First-principles data

[r2SCAN meta-GGA] M'-type YTaO4: frequency of the highest phonon mode = 832 1/cm, maximum longitudinal phonon frequency at the Gamma point = 832 1/cm, ⟨ω_ph⟩ = 367 1/cm, Debye temperature Θ_D based on the mean phonon frequency ⟨ω⟩ = 705 K, max. phononic bandgap width = 0 1/cm, ZPE = 68.3 meV per atom
[HSE06 hybrid DFT] SrLaFeSnO6 in Pc: high-frequency dielectric constant ε_∞ = 4.45, real part of the refractive index = 2.11, optical birefringence = 0.017, sub-gap reflectivity R = 0.127, electronic polarizability = 16.4 Å³ per formula unit
[r2SCAN meta-GGA] kesterite Cu2ZnSnSe4 in I-4, at 300 K: lattice thermal conductivity = 7.2 W/m·K, isotopically pure lattice thermal conductivity = 7.2 W/m·K, lattice thermal conductivity at a grain size of 100 nm = 2.8 W/m·K, phononic thermal diffusivity = 4.2 mm²/s, C_V/V = 1.71 MJ/(m³ K), heat-capacity-weighted anharmonic linewidth (% of frequency) = 2.6; vs observed: thermal conductivity 3.75 W/(m K) (at slightly above 300 K, on a pressed powder)
[r²SCAN+U] BaCuFeF7 in Cc: frequency of the highest phonon mode = 593 1/cm, maximum longitudinal phonon frequency at the Gamma point = 593 1/cm, ⟨ω_ph⟩ = 254 1/cm, Debye temperature Θ_D based on the mean phonon frequency ⟨ω⟩ = 487 K, max. phononic bandgap width = 0 1/cm, ZPE = 47.2 meV per atom
[r2SCAN meta-GGA] Sr6ZnNb2O12 in C2/m: formation energy relative to the convex hull = 0.0 meV per atom, E_coh = 5.82 eV/atom, mass per unit volume = 5.32 g cm⁻³
[r²SCAN + spin-orbit coupling] SrZnCl4 in I4_1/a, p-type conduction: 900 K Seebeck coefficient when doped to 1e+18 carriers per cubic centimeter = 816 μV K⁻¹, 900 K Seebeck coefficient when doped to 1e+19 carriers per cubic centimeter = 618 μV K⁻¹, 900 K Seebeck coefficient when doped to 1e+20 carriers per cubic centimeter = 419 μV K⁻¹, 900 K Seebeck coefficient when doped to 1e+21 carriers per cubic centimeter = 222 μV K⁻¹
[r²SCAN+rVV10] Cu(NH3)2Br in C2/c: average self-force constant of Cu = 176 N/m, average self-force constant of N = 815 N/m, average self-force constant of H = 258 N/m, average self-force constant of Br = 32 N/m
[r2SCAN meta-GGA] Ga3BN4 in Cm: ferroelectric switching barrier (upper bound) = 879 meV per atom, intrinsic coercive field E_c (upper bound) = 273 MV/cm, nonpolar reference energy per atom above the polar state = 371 meV per atom
[HSE06 + spin-orbit coupling] SrCaGe in Pnma, electrons in the conduction band: (S²σ/τ)_max at T = 300 K = 6.7 ×10¹⁰ W/(m K² s), (S²σ/τ)_max at T = 600 K = 21 ×10¹⁰ W/(m K² s), (S²σ/τ)_max at T = 900 K = 37 ×10¹⁰ W/(m K² s)
[HSE06 + spin-orbit coupling] Na2AgSb in Cmcm, holes: 300 K Seebeck coefficient when doped to 1e+18 carriers per cubic centimeter = 418 μV K⁻¹, 300 K Seebeck coefficient when doped to 1e+19 carriers per cubic centimeter = 230 μV K⁻¹, 300 K Seebeck coefficient when doped to 1e+20 carriers per cubic centimeter = 108 μV K⁻¹, 300 K Seebeck coefficient when doped to 1e+21 carriers per cubic centimeter = 79 μV K⁻¹
[r²SCAN+U] MgMn2GaO6 in P1, at 300 K: third-order force as a percentage of the second-order force for classical thermal displacements = 15, percentage share of four-phonon interactions in the scattering of heat-conducting phonons = 3, percentage of lattice thermal conductivity from wave-like tunnelling = 3
[r2SCAN meta-GGA] TiFeRhAl in F-43m: frequency of the highest phonon mode = 424 1/cm, maximum longitudinal phonon frequency at the Gamma point = 359 1/cm, ⟨ω_ph⟩ = 255 1/cm, Debye temperature Θ_D based on the mean phonon frequency ⟨ω⟩ = 489 K, max. phononic bandgap width = 17 1/cm, ZPE = 47.4 meV per atom